[PET-OMat-S (machine-learned potential)] CsCl-type FeAl, under biaxial strain of -0.8% in the (001) plane: volume = 11.8 Å³/atom; vs observed: unstrained FeAl (Pm-3m): volume = 12.32 Å³/atom (diffraction)
[r2SCAN+rVV10] Y2Te2S [R-3m]: volume = 30.5 Å³/atom
[vdW-DF] CdNiTe2 [R-3m]: volume = 25.8 Å³/atom
[SevenNet-l3i5 (machine-learned potential)] V3Mn3Sn2 [Amm2]: volume = 14.6 Å³/atom
[GGA-PBE] Pt [Fm-3m], under biaxial strain of +0.8% in the (001) plane: volume = 15.7 Å³/atom; vs observed: unstrained Pt (Fm-3m): volume = 15.09 Å³/atom (diffraction)
[EAM (force field)] CoAg [P-6m2], uniaxial strain ε = -3.6% along [1-100]: volume = 14.1 Å³/atom
[GGA-PBE] Hg2STe [P-4m2], under biaxial strain of -1% in the (001) plane: volume = 31.6 Å³/atom
[optB88-vdW] rock-salt NbC [Fm-3m], under biaxial strain of +1.6% in the (001) plane: volume = 11.7 Å³/atom; vs observed: unstrained NbC (Fm-3m): volume = 11.16 Å³/atom (diffraction)
[PET-MAD-S 1.6 (machine-learned potential)] spinel CdIn2O4 [Fd-3m], +2.4% biaxial strain in the (001) plane: volume = 14.0 Å³/atom; vs observed: unstrained CdIn2O4 (Fd-3m): volume = 13.75 Å³/atom (diffraction)
[vdW-DF2] Ga5P3As2 [R3m], under biaxial strain of -1.5% in the (0001) plane: volume = 23.5 Å³/atom
[PET-OMat-S (machine-learned potential)] Ta2VO6 [P-421m]: volume = 12.1 Å³/atom; vs observed: Ta2VO6 (P42/mnm): volume = 11.05 Å³/atom (diffraction)
[rigid-ion Morse (force field)] alpha-quartz GeO2: volume = 16.6 Å³/atom; vs observed: volume = 13.54 Å³/atom (298 K, diffraction)
[EAM (force field)] Pt4Au3 [R3m], uniaxial strain ε = +3% along [0001]: volume = 17.0 Å³/atom
[GGA-PBEsol] Fe4N [Pm-3m], uniaxial strain ε = +0.5% along [001] (remark: doubtful): volume = 10.2 Å³/atom; vs observed: unstrained Fe4N (P-43m): volume = 10.89 Å³/atom (diffraction)
[MACE-MPA-0 (machine-learned potential)] Fe2O3 [R-3c], under biaxial strain of -1.5% in the (0001) plane: volume = 10.7 Å³/atom; vs observed: unstrained Fe2O3 (C2/c): volume = 10.07 Å³/atom (293 K, diffraction)
[MACE-MPA-0 (machine-learned potential)] InAl2P3 [Pmm2], under biaxial strain of -2.4% in the (010) plane: volume = 21.9 Å³/atom